Calculated properties

| formula | space group | system | theory | result | experiment |
|---|---|---|---|---|---|
| monoclinic NiP2 | C2/c | -1.6% biaxial strain in the (100) plane | DFT (PBEsol) | unit cell dimension a 6.416 Å; b 5.477 Å; unit cell dimension c 5.489 Å; density ρ 4.769 g cm⁻³; ⟨d_NN⟩ 2.148 Å; shortest P–X distance (X in the first shell) 2.148 Å | NiP2 (C2/c): a = 6.374, b = 5.616, c = 5.629 Å (single crystal, 100 K, single-crystal X-ray diffraction, on the paper's own axes); unstrained NiP2 (C2/c): density = 4.576 g/cm³ (x-ray) |
| NbEu3B7 | Cmcm, #63 | - | PBE+U | unit cell dimension a 3.582 Å; b 16.87 Å; unit cell dimension c 9.792 Å | - |